Calculated properties

## IrPtO4 (P-3m1), +1.6% biaxial strain in the (0001) plane
r2SCAN+rVV10 results
V/N: 11.6 Å^3/atom

## orthorhombic Al$_{2}$B$_{3}$N$_{4}$P (Imm2, no. 44), +3.38% shear deformation between [001] and [100]
revTPSS results
m$_{e}$*: 0.50 m_e

## CoSO4 (Cmcm), at 3 GPa
HSE06 results
magnetic moment per atom: 0.50 μB per atom

## cubic CuO$_{2}$ (Fd$\bar{3}$m, no. 227), +2% biaxial strain parallel to (001)
SevenNet-l3i5 (machine-learned potential) results
V/N: 11.7 Å^3/atom
experimental value: unstrained CuO2 (Fmmm): volume = 18.93 Å³/atom (diffraction)

## rhombohedral Cd$_{2}$SeTe (R$\bar{3}$m, no. 166)
rev-vdW-DF2 results
V/N: 25.6 Å^3/atom

## trigonal NiCu$_{2}$Ir (P3m1, no. 156)
PBEsol results
density of states within about 0.2 eV of the Fermi energy: 1.124 states/eV per atom
degree of spin polarisation around E$_{F}$: -31.70 %
largest on-site spin moment: 0.665 μ_B

## zinc blende VN (F$\bar{4}$3m, no. 216)
PW91 results
remark: not the ground state
magnetic moment per atom: 0.51 μB per atom

## rhombohedral FeMn$_{2}$Te$_{3}$ (R32, no. 155), -2.25% biaxial strain parallel to (0001)
PBE results
magnetic moment per atom: 1.57 μB per atom

## tetragonal AlCoRhTi (P4mm, no. 99)
rSCAN results
remark: doubtful: it includes the strain energy of another functional's geometry
E$_{form}$: -0.72 eV/atom

## monoclinic ZnMn$_{2}$CdTe$_{4}$ (Cm, no. 8)
MACE-MPA-0 (machine-learned potential) results
V/N: 33.1 Å^3/atom

## orthorhombic SiSe$_{2}$ (Ibam, no. 72), +1.5% biaxial strain parallel to (100)
PET-OMat-S+D3(BJ) (machine-learned potential) results
V/N: 27.7 Å^3/atom
experimental value: unstrained SiSe2 (Ibam): volume = 28.25 Å³/atom (diffraction)

## TaHfSe$_{4}$, sheet, uniaxially strained in-plane by +1%, normal to a shortest lattice vector
PBE results
resulting in-plane strain in the transverse direction: -0.177 %

## Cd3Mg4O7 (Imm2), -0.5% uniaxial strain along [010]
mBJ results
m$_{e}$*: 0.41 m_e

## rhombohedral MoCr$_{4}$N$_{5}$ (R$\bar{3}$m, no. 166)
r2SCAN results
remark: doubtful
density of states within about 0.2 eV of the Fermi energy: 0.263 states/eV per atom

## CrMoO6, sheet, -1% biaxial strain in its plane
r2SCAN results
hole effective mass m$_{h}$* harmonically averaged over directions: 1.104 m_e

## monoclinic Ge$_{3}$SiO$_{8}$ (C2, no. 5), [100] axis strained uniaxially by +1%
PBE results
remark: doubtful
hole effective mass m$_{h}$* harmonically averaged over directions: 2.916 m_e

## rhombohedral Ir$_{3}$RuO$_{8}$ (R$\bar{3}$, no. 148)
PW91 results
remark: doubtful
density of states within about 0.4 eV of the Fermi energy: 0.607 states/eV per atom

## ilmenite-type KSbO$_{3}$, +6.75% shear deformation between [0001] and [11$\bar{2}$0]
PBE results
remark: doubtful
hole effective mass m$_{h}$* harmonically averaged over directions: 3.785 m_e

## orthorhombic InSc$_{2}$YN$_{4}$ (Pmm2, no. 25)
PBEsol results
m$_{e}$*: 0.25 m_e

## trigonal WSSe (P$\bar{3}$m1, no. 164), +2.4% biaxial strain parallel to (0001), zero out-of-plane strain
PBE+D3(BJ) results
⟨d$_{NN}$⟩: 2.469 Å
smallest first-neighbour distance of sulfur: 2.431 Å
longest S–X distance (X = first-shell neighbor): 2.431 Å

## rhombohedral NaSbO$_{3}$ (R3c, no. 161)
PBEsol results
E$_{form}$: -1.37 eV/atom

## 2H-ScCuO2 (P63/mmc)
r2SCAN results
lowest ω$_{opt}$(Γ) (< 0 if imaginary): 54.55 cm^-1

## Y2CuS4 (I4/mmm)
SevenNet-0 (machine-learned potential) results
elastic constant C$_{11}$: 170.7 GPa
elastic constant C$_{12}$: 50.01 GPa
elastic constant C$_{13}$: 62.07 GPa
elastic constant C$_{33}$: 168.7 GPa
elastic constant C$_{44}$: -246.1 GPa

## ScBi2AlO6 (R3)
MACE-MPA-0 (machine-learned potential) results
elastic constant C$_{44}$: 32.66 GPa
Hill-averaged Poisson ratio: 0.232
longitudinal sound speed in the polycrystalline material: 3.485 km/s
transverse elastic wave velocity in the polycrystal: 2.059 km/s
θ$_{D}$^el: 276.3 K

## orthorhombic PdCo$_{5}$ (Amm2, no. 38), -1.5% biaxial strain parallel to (001)
PBEsol results
density of states within about 0.4 eV of the Fermi energy: 0.930 states/eV per atom
degree of spin polarisation around E$_{F}$: -57.27 %
largest on-site spin moment: 1.702 μ_B
⟨σ$_{∥}$⟩ (tension positive): -6.449 GPa

## T-CuLa$_{2}$O$_{4}$ (I4/mmm, no. 139)
PBEsol results
V/N: 13.2 Å^3/atom
experimental value: CuLa2O4 (Cmce): volume = 13.63 Å³/atom (diffraction)

## beta-WSi$_{2}$
HSEsol results
calculated minimum direct band gap: 1.134 eV

## tetragonal Bi$_{2}$Fe$_{2}$Rb (I4/mmm, no. 139), FM
PW91 results
calculated bandgap energy: 0.00 eV

## tetragonal SnHfSr$_{2}$O$_{6}$ (P4/mmm, no. 123)
HSE06@PBE results
calculated minimum direct band gap: 4.441 eV

## WTe2, sheet, +2% biaxial strain in its plane
WC results
lowest ω$_{opt}$(Γ) (< 0 if imaginary): 118.8 cm^-1

## trigonal GaAlCu$_{2}$O$_{4}$ (P$\bar{3}$m1, no. 164)
PBE0 results
calculated minimum direct band gap: 4.945 eV

## monoclinic Bi$_{3}$Sb (Pm, no. 6)
PBE+D3 results
E$_{form}$: 0.00 eV/atom